GaAgCaF6 in P-31c, electron transport by r2SCAN + SOC -> absolute Seebeck coefficient S(T = 900 K) at doping level N = 1e+18 cm⁻³ -560 uV/K, absolute Seebeck coefficient S(T = 900 K) at doping level N = 1e+19 cm⁻³ -363 uV/K, absolute Seebeck coefficient S(T = 900 K) at doping level N = 1e+20 cm⁻³ -179 uV/K
Al2Ba3N4 in Pnna by r²SCAN -> Fröhlich polaron constant α of conduction electrons 2.04, stabilisation energy of the electron polaron 80 meV, electron-polaron mass m_pol 0.85 mₑ, average energy of the polar longitudinal-optic modes 38 meV
LiLa2NbO6 in P21/c, at 300 K by r²SCAN -> phonon frequency below which 50% of the heat is carried for a grain size of 100 nm 57 cm⁻¹, phonon frequency below which 90% of the heat is carried for a grain size of 100 nm 327 cm⁻¹
NaRbS in P4/nmm by r2SCAN+rVV10 -> atomic volume 27.2 A^3/atom [measured: volume 27.78 Å³/atom (diffraction)]